Simulation summary

Compound & Space group & Case & Theory & Remark & Result & lab value \\
\hline
GaSnTe2 & P4/mmm & - & revTPSS & - & density of electronic states g(E) within roughly 0.4 eV on either side of the Fermi level 0.483 states/eV per atom & - \\
beta-N₄Si₃ & - & O substitutional on N (site 1 of 2), 1/16 substitution & DFT (LDA) & - & a-axis lattice constant 7.527 angstrom; unit-cell parameter c 2.948 angstrom; average bond length at the dopant site (3 nearest neighbors) 1.788 angstrom; relative change in mean atomic volume 0.564 % & - \\
ThTc2Si2 & I4/mmm & under +1.6% of biaxial strain in the (001) plane (on the ordered crystal's own axes) & BLYP & - & density of electronic states g(E) within roughly 0.4 eV on either side of the Fermi level 0.855 states/eV per atom & - \\
tetragonal Mn₂Sb & - & Sn substitutional on Sb, 1/8 substitution & DFT (r2SCAN) & not the ground state & maximum local spin moment 3.968 μ_B & - \\
MgS & P3m1 & neutral vacancy on the Mg sublattice (site 6 of 8), supercell of 64 atoms & DFT (r2SCAN) & - & M_tot per cell 2 μ_B; maximum local spin moment 0.411 μ_B & - \\
Pb₂SeTe & P1 & neutral Te antisite on the Pb site (site 5 of 6), supercell of 24 atoms & PBE0 & doubtful & theoretical max. energy gap near EF 0.931 eV; theoretical energy separation between the highest filled and lowest empty states 0.931 eV & undoped PbSe0.5Te0.5 (alloy, Fm-3m): band gap 0.3 eV (300 K, optical gap) \\
Ge₂O₆Ti & C2 & (001) slab, thickness t = 17.6 Å & DFT (PBE) & - & VBM depth below vacuum 8.13 eV & - \\
PbF2 & Fm-3m & - & hybrid DFT (HSE06) & - & theoretical direct gap Eg,dir 5.932 eV & band gap 5.0 eV (cubic) \\
La₅O₉Y & Cm & neutral vacancy on the La sublattice (site 1 of 5), supercell of 45 atoms & r2SCAN+D3(BJ) & - & M_tot per cell 3 μ_B; maximum local spin moment 0.760 μ_B & - \\
B1 MgO & - & (001) slab, thickness t = 17.0 Å & DFT (PBE) & - & E_surf 0.89 J/m² & surface energy 1.2 J/m² ((001) face, extrapolated to 0 K, cleavage or contact angle) \\
α-NaS & P6̄2m & - & hybrid DFT (HSE06) & - & theoretical direct gap Eg,dir 2.836 eV & - \\
FeB-type BTi & - & (010) slab, thickness t = 6.1 Å & DFT (PBE) & - & work function φ 3.87 eV & - \\
Sn₃Y & Pm3̄m & (111) slab, thickness t = 5.3 Å & r2SCAN+rVV10 & doubtful & density of electronic states g(E) within roughly 0.2 eV on either side of the Fermi level 0.455 states/eV per atom & - \\
Ag₃CuSn₂ & Immm & - & DFT (PBE) & - & density of electronic states g(E) within roughly 0.2 eV on either side of the Fermi level 0.333 states/eV per atom & - \\
GdPt₃ & Pm3̄m & (111) slab, thickness t = 9.4 Å & DFT (PBEsol) & - & mean nearest-neighbour (NN) spacing 2.827 angstrom; geometric slab thickness excluding atomic radii 7.460 angstrom; shortest interatomic distance 2.813 angstrom & - \\
MoW & Cmme & (110) slab, thickness t = 5.1 Å & DFT (LDA) & - & work function φ 4.65 eV & - \\